Computed values

Bi3SbTe6 (Cm), two-dimensional crystal, 2-layer by PBE+D4 (remark: doubtful) => VBM depth below vacuum 5.03 eV
vacancy-ordered double perovskite rubidium hexachlorostannate(IV) (Fm-3m) by DFT (PBEsol) => calculated E_gap 2.44 eV; vs experimental value: optical gap 4.42 eV (powder, diffuse reflectance)